crystal & space group & method & result & experiment \\
\hline
Ta$_{3}$SbS$_{10}$ & P4mm, no. 99 & GGA-PBEsol & calculated density 3.127 g/cm³; average nearest-neighbor distance ⟨d$_{NN}$⟩ 2.316 Å; length of lattice vector a 6.374 Å; c-axis length 12.88 Å; average distance from the S site to its 2 nearest neighbors 2.412 Å & - \\
cadmium diphosphide (CdP$_{2}$) & I4$_{1}$22, no. 98 & GGA-PBEsol & calculated density 4.469 g/cm³; average nearest-neighbor distance ⟨d$_{NN}$⟩ 2.338 Å; length of lattice vector a 7.652 Å; c-axis length 4.426 Å; average distance from the P site to its 4 nearest neighbors 2.402 Å & a = 7.683, c = 4.46 Å (X-ray diffraction); CdP2 (tetragonal): density 4.19 g/cm³ \\